Calculated properties

Ti4FeNi in P4/mmm by HSE06 (remark: without LO-TO splitting) → highest optical phonon frequency at Γ 355 1/cm
LiAlS2 in P-4m2 by PET-MAD-S 1.6+D3(BJ) (machine-learned potential) (remark: without LO-TO splitting) → highest optical phonon frequency at Γ 495 1/cm
Lu4Si3GeO14 in Pm by r2SCAN (remark: without LO-TO splitting) → highest optical phonon frequency at Γ 1036 1/cm
PbSn2Pt3 in R32 by PBEsol (remark: without LO-TO splitting) → highest optical phonon frequency at Γ 185 1/cm
ZrP2O6F2 in P-3m1, +3% biaxial strain in the (0001) plane by r2SCAN+D3(BJ) (remark: without LO-TO splitting) → highest optical phonon frequency at Γ 1115 1/cm
GaBrI2 in P-1 by LDA (remark: without LO-TO splitting) → highest optical phonon frequency at Γ 291 1/cm
SrRu2S4O2 in C2, -2% biaxial strain in the (001) plane by r2SCAN (remark: without LO-TO splitting) → highest optical phonon frequency at Γ 586 1/cm
PbO2 in C2/m, at 6 GPa by r2SCAN (remark: without LO-TO splitting) → highest optical phonon frequency at Γ 660 1/cm [expt.: PbO2 (P42/mnm) at ambient pressure: highest zone-centre phonon = 653 cm⁻¹ (Raman)]
In2CdGeN4 in I-42m by PET-MAD-S 1.6+D3(BJ) (machine-learned potential) (remark: without LO-TO splitting) → highest optical phonon frequency at Γ 697 1/cm
Zn2Pb2Se3Te in R3m by r2SCAN (remark: without LO-TO splitting) → highest optical phonon frequency at Γ 202 1/cm
NbSnS3Se in P3m1 by r2SCAN+rVV10 (remark: without LO-TO splitting) → highest optical phonon frequency at Γ 366 1/cm
Sn4PbMgSe6 in P2/m, +3.6% shear strain between [001] and [010] by r2SCAN (remark: without LO-TO splitting) → highest optical phonon frequency at Γ 204 1/cm
AlAg4 in Immm, at 15 GPa by PET-OMAD-S (machine-learned potential) (remark: without LO-TO splitting) → highest optical phonon frequency at Γ 278 1/cm
ZrLiCsF6 in P312 by PBEsol (remark: without LO-TO splitting) → highest optical phonon frequency at Γ 568 1/cm
GaInCuKTe4 in I-4 by PBEsol (remark: without LO-TO splitting) → highest optical phonon frequency at Γ 212 1/cm
PbSn4Te5 in R-3m by PBEsol (remark: without LO-TO splitting) → highest optical phonon frequency at Γ 134 1/cm